Computed values

In$_{2}$AlN$_{3}$ (space group P$\bar{3}$m1, no. 164) by PET-OMAD-S+D3(BJ) (machine-learned potential) => volume 10.9 Å³/atom
L12 Pt$_{3}$Sc by SCAN => volume 15.2 Å³/atom; vs experiment: volume = 15.45 Å³/atom (diffraction)